MgHfIrZn [F4̄3m, No. 216] by hybrid DFT (HSE06) (remark: doubtful: it includes the strain energy of another functional's geometry) -> ΔH_f -0.54 eV atom⁻¹
MgAl₂Te₄ [P4/nbm, No. 125] by optPBE-vdW -> ΔH_f -0.47 eV atom⁻¹
CO2 [C2], -3% biaxial strain in the (001) plane by DFT-PBEsol -> lowest zone-centre optic mode frequency (negative when imaginary) 154.9 cm-1, average electronic part of the relative permittivity 2.814, directionally averaged long-wavelength refractive index 1.677 [lab value: unstrained CO2 (cubic): refractive index = 1.4 (at 589 nm, solid CO2)]
Ni₄NbV₃ [I4/mmm, No. 139] by SevenNet-0 (machine-learned potential) -> lowest zone-centre optic mode frequency (negative when imaginary) -26.36 cm-1
PdPtIn₂ [Fm3̄m, No. 225], cell parameters taken from PdNiIn₂ by DFT-PBEsol -> near-Fermi-level density of states (DOS, window half-width ≈ 0.2 eV) 0.312 states/eV per atom, mean carrier speed at the Fermi energy 10.99 10⁵ m/s
BaAl [Imma] by N12 -> near-Fermi-level density of states (DOS, window half-width ≈ 0.2 eV) 0.653 states/eV per atom, mean carrier speed at the Fermi energy 4.763 10⁵ m/s
CsCl-type RhIn [Pm3̄m, No. 221], ε_biax = +1.6% in the (110) plane by OFR2 -> near-Fermi-level density of states (DOS, window half-width ≈ 0.2 eV) 0.568 states/eV per atom, mean carrier speed at the Fermi energy 4.162 10⁵ m/s, strain energy per atom 5.342 meV atom⁻¹, half-trace of the in-plane stress tensor (compression negative) 3.313 GPa
Ru₅Ge [P2/m, No. 10], under uniaxial strain of +1% in the [010] direction by DFT (r2SCAN) -> near-Fermi-level density of states (DOS, window half-width ≈ 0.2 eV) 1.032 states/eV per atom, strain energy per atom 0.976 meV atom⁻¹, σ (uniaxial, tension positive) 2.346 GPa
ScAsS₃Se [P1, No. 1] by DFT (r2SCAN) -> theoretical smallest direct gap 1.185 eV
SnBrI [C2/m, No. 12] by rVV10 -> average volume per atom 37.9 A^3/atom
MgCd3S2Se2 [R3m], at 4.5 GPa by DFT-PBEsol (remark: without LO-TO splitting) -> highest Γ-point phonon frequency 348 cm-1
Hf₂AlC MAX phase [P6₃/mmc, No. 194] by DFT-PBEsol -> compression modulus 144 GPa
TlInBi2O8 [C2/m] by DFT (r2SCAN) -> electron band mass 0.32 m0
In3AlP3As [Amm2], +1.2% biaxial strain in the (010) plane by r2SCAN+D3(BJ)-ATM -> theoretical band gap 1.24 eV
InGaAlPAs₂ [Cm, No. 8] by DFT (r2SCAN) -> average electronic part of the relative permittivity 9.794, directionally averaged long-wavelength refractive index 3.130
MgZnHgO₃ [P2/m, No. 10] by r2SCAN+D3(BJ)-ATM -> ΔH_f -1.65 eV atom⁻¹
MgCdGe₂As₄ [I4̄, No. 82] by DFT-PBEsol -> lattice parameter along the a axis 5.951 Å, cell parameter along the c axis 11.19 Å, calculated density 4.877 g/cm³, mean NN distance 2.485 Å, As–neighbour distance averaged over the 4 closest atoms 2.529 Å
hexagonal WSi₂ by DFT (LDA) -> average volume per atom 13.1 A^3/atom [lab value: WSi2 (I4/mmm): volume = 13.48 Å³/atom (diffraction)]
Cu₂Ga₂Te₃S [C2, No. 5] by DFT (r2SCAN) -> average volume per atom 24.9 A^3/atom
CsZnTlCl4 [I4mm] by DFT (LDA) -> compression modulus 28 GPa
MnCdZnO₃ [P3̄m1, No. 164] by DFT (r2SCAN) (remark: not the ground state) -> calculated density 6.949 g/cm³, mean NN distance 2.207 Å, lattice parameter along the a axis 3.155 Å, cell parameter along the c axis 15.56 Å, Mn-site bond length averaged over the 6 nearest neighbours 2.208 Å
Sr2YAgS4 [P2/m] by DFT (r2SCAN) -> S-site bond length averaged over the 6 nearest neighbours 2.902 Å
Sc₂InAlN₄ [R3̄m, No. 166], under uniaxial strain of -1% in the [0001] direction by DFT-PBEsol -> mean transverse strain ε_trans 0.195 %
Y₂PdRh [P4/mmm, No. 123] by hybrid DFT (HSE06) (remark: doubtful: it includes the strain energy of another functional's geometry) -> ΔH_f -1.03 eV atom⁻¹
RbBr₃ [P1̄, No. 2] by PET-OMAD-S (machine-learned potential) -> average volume per atom 40.5 A^3/atom
B₃P₂N [Cmcm, No. 63] by DFT (LDA) -> ΔH_f -0.35 eV atom⁻¹
CoAsS [Pmn2₁, No. 31] by DFT (LDA) (remark: without LO-TO splitting) -> highest Γ-point phonon frequency 419 cm-1
LaLuZrGa₂ [I4̄m2, No. 119] by optB88-vdW -> theoretical band gap 0.00 eV
GaAl₃AsSb₃ [R3m, No. 160] by DFT (r2SCAN) -> hole eff. mass (directional harmonic avg.) 0.166 m0
Sc₃Pb [P6₃/mmc, No. 194] by r2SCAN+rVV10 -> average volume per atom 23.3 A^3/atom
rhombohedral Bi2Te3 [R-3m] by RS-DDH -> theoretical smallest direct gap 0.640 eV [lab value: smallest direct gap = 0.18 eV]
SbF₃ [Ama2, No. 40], at p = 2 GPa by HSE06+D3 -> average volume per atom 15.1 A^3/atom [lab value: SbF3 (Ama2) at ambient pressure: volume = 16.76 Å³/atom (diffraction)]